| crystal | symmetry | case | method | volume per atom [Å³/atom] | lab value |
|---|---|---|---|---|---|
| Cu3SbTe4 | P-43m | - | MACE-MPA-0 (machine-learned potential) | 28.9 | - |
| Fe4PtNi | P6/mmm | +2% biaxial strain in the (0001) plane | OFR2 | 12.1 | - |
| FeS6F2 | P-1 | treated as non-magnetic | r²SCAN+rVV10 | 16.8 | - |
| WZ gallium(III) arsenide | - | (11-20) in-plane biaxial strain of +3% | r²SCAN | 23.8 | unstrained GaAs (F-43m): volume 22.59 Å³/atom (diffraction) |
| MnIrO4 | C2/m | - | rVV10 | 11.4 | - |
| Sc-Au-Zn compound Sc2Au2Zn3 | C2/m | - | PET-MAD-S 1.6 (machine-learned potential) | 17.5 | - |
| C6H2Al2Cl2O4 | P-1 | - | DFT-LDA | 11.8 | - |
| Ir-Hg-Ga compound Ir2HgGa | P42/mmc | - | SevenNet-0 (machine-learned potential) | 16.2 | - |
| D019 MoIr3 | - | - | revTPSS | 14.3 | volume 14.29 Å³/atom (diffraction) |
| potassium thallium iodide (KTlI2) | R-3m | external pressure of 2 GPa | N12 | 39.5 | - |
| InGa2Al3As6 | P3m1 | - | PET-OMat-S (machine-learned potential) | 24.6 | - |
| RhCu7 | Fm-3m | -1% biaxial strain in the (001) plane | r²SCAN | 11.8 | - |